Simulation summary

formula & space group & method & volume [Å³/atom] & measured \\
\hline
GeO2 & C2/m & DFT (PBEsol) & 9.9 & GeO2 (P42/mnm): volume = 9.20 Å³/atom (diffraction) \\
KTaO3 & R-3 & hybrid DFT (HSE06) & 15.3 & KTaO3 (Pm-3m): volume = 12.69 Å³/atom (298 K, diffraction) \\